Formula, Space group, Case, Functional, Remark, Calculated E_gap [eV], observed
monoclinic TaBiBa2O6, -, ε_biax = -1.5% in the (100) plane, HSE06@PBE, "doubtful: the step to a band edge, which was taken from another method's bands, may not hold here", 3.5, "TaBiBa2O6 (R-3): band gap 3.2 eV (film, 40 nm, optical absorption)"
CdMgTe2, R3m, ε_biax = +1.5% in the (0001) plane, PBEsol, -, 1.1, -